First-principles data

Within a search for surface states (r2SCAN), B2C6Ca (Fmm2) (remark: may differ on a face or cut of like energy) is found to have a theoretical combined extension of occupied and unoccupied surface states into the gap of 0.74 eV.
Within the study of doping limits (r2SCAN+rVV10, against HSE06's band edges), Ag3KTe2 (C2/m) is found to have an EC − EF at the n-type doping limit of 0.22 eV and a p-type doping limit above the VBM of -0.30 eV.
L12 GePt3 was studied in r2SCAN, where its volume equals 15.2 Å3/atom.
Within r2SCAN, Ag2GaInTe4 (I-4) is found to have a compression modulus of 44 GPa.
Within LDA, CoInLa4 (C2/m) is found to have a volume of 27.2 Å3/atom.
GeSbTe3 (R3m) was studied in r2SCAN+rVV10, where its shear modulus equals 11 GPa and its Young's modulus E equals 29 GPa.
the Ca2Cd3La (010) surface (Cmmm) was studied in r2SCAN, where its r2SCAN molecular adsorption energy of NH3 equals -0.77 eV.
BaLiLuS3 (C2/m) was studied in r2SCAN, where its shear modulus equals 36 GPa and its Young's modulus E equals 89 GPa.
the In17Sn12 (110) surface (I-43m) was studied in r2SCAN, where its r2SCAN molecular adsorption energy of CO2 equals -0.08 eV.
Ho3Pd7Si4 (C2/m) was studied in r2SCAN, where its shear modulus equals 59 GPa and its Young's modulus E equals 156 GPa.
Within the study of a defect (r2SCAN+rVV10, against HSE06's band edges), the W_Cu defect in Cu2Ga2STe3 (C2) is found to have an energy of formation of the defect with the Fermi energy at the gap centre, in the growth limit that favours it of 4.40 eV.
Cu2HgS3SeSn (Cm) was studied in r2SCAN+rVV10, where its shear modulus equals 23 GPa and its Young's modulus E equals 62 GPa.
the AlIrSc (001) surface (Pnma) was studied in r2SCAN, where its surface formation energy equals 1.80 J/m2.
the GePt3Sr (201) surface (P4/nmm) was studied in the study of adsorption in BEEF-vdW (on RPBE's structures), where its BEEF-vdW error estimate for E_ads(O) equals 0.22 eV, its BEEF-vdW uncertainty in the adsorption energy of CO equals 0.21 eV and its standard deviation of E_ads(O) − E_ads(CO) over the BEEF-vdW ensemble equals 0.39 eV.
Be2GeP4Si (I-4) was studied in HSE06, where its theoretical band gap equals 1.56 eV.
Within r2SCAN+rVV10, Ba6In5N (R-3c) is found to have a formation energy from the elements of -0.64 eV/atom.
Within r2SCAN, MgSb2O4 (P42/mbc) is found to have a volume of 15.4 Å3/atom.
A neutral O vacancy in Cu9Co3B8O24 (P1) was studied in r2SCAN+U, where its net magnetic moment of the vacancy supercell relative to the pristine supercell equals 2 μB.
Ba15CuSn8Te24 (P1) was studied in HSEsol, where its volume equals 39.5 Å3/atom.
Within r2SCAN, Eu2Mo2O7 pyrochlore is found to have a volume of 13.0 Å3/atom.
Within r2SCAN, Li2Mg2Si4O11 (P-1) is found to have a formation energy from the elements of -2.94 eV/atom.
As2CuGe (I-42d) was studied in r2SCAN, where its shear modulus equals 18 GPa and its Young's modulus E equals 50 GPa.
CsTe3YZn (Cmcm) was studied in r2SCAN, where its volume equals 36.9 Å3/atom. In the lab, CsTe3YZn (Cmcm) shows a volume of 35.46 Å³/atom (153 K, diffraction).
Within r2SCAN, Pd13Te3 (Fd-3m) is found to have a formation energy from the elements of -0.22 eV/atom.